r2SCAN predicts that rhombohedral ordered CdS0.5Se0.5 (R3m, No. 160) (+1.5% isotropic strain within the (0001) plane) has a hole effective mass (harmonic mean over directions) of 0.333 m_e. PBE+U gives monoclinic V3Mn9O16 (C2, No. 5) a mean atomic volume of 11.9 Å3/atom. PBE gives rock-salt TaC (Fm-3m) a mean atomic volume of 11.2 Å3/atom. Experiment gives it a volume of 11.04 Å³/atom (diffraction). PBE predicts that rhombohedral InGaNAs (R3m, No. 160) (uniaxial [0001] strain of -1%) has a lattice parameter a of 3.821 Å, a lattice constant c of 18.58 Å, a mass density of 5.800 g/cm^3, an average distance from each atom to its closest neighbor of 2.154 Å, a min. Ga–1NN distance of 1.958 Å and a distance from Ga to its farthest first-shell neighbor of 1.958 Å. GFN1-xTB (tight binding) gives anatase TiO2 (I41/amd) (-0.75% uniaxial strain along [001]) a mean atomic volume of 10.1 Å3/atom. Experimentally, unstrained TiO2 (I41/amd) has a volume of 12.01 Å³/atom (diffraction). TPSS gives AgSbV2O6 (R3) a net magnetic moment μ of 0.20 μB/atom. PBEsol gives CdZnSSe (Pmm2) (at 1 GPa) (remark: without LO-TO splitting) a highest optical phonon frequency at Γ of 277 1/cm. PBEsol gives rhombohedral Na2Li2OS (R3m, No. 160) (remark: doubtful) a hole effective mass (harmonic mean over directions) of 0.895 m_e.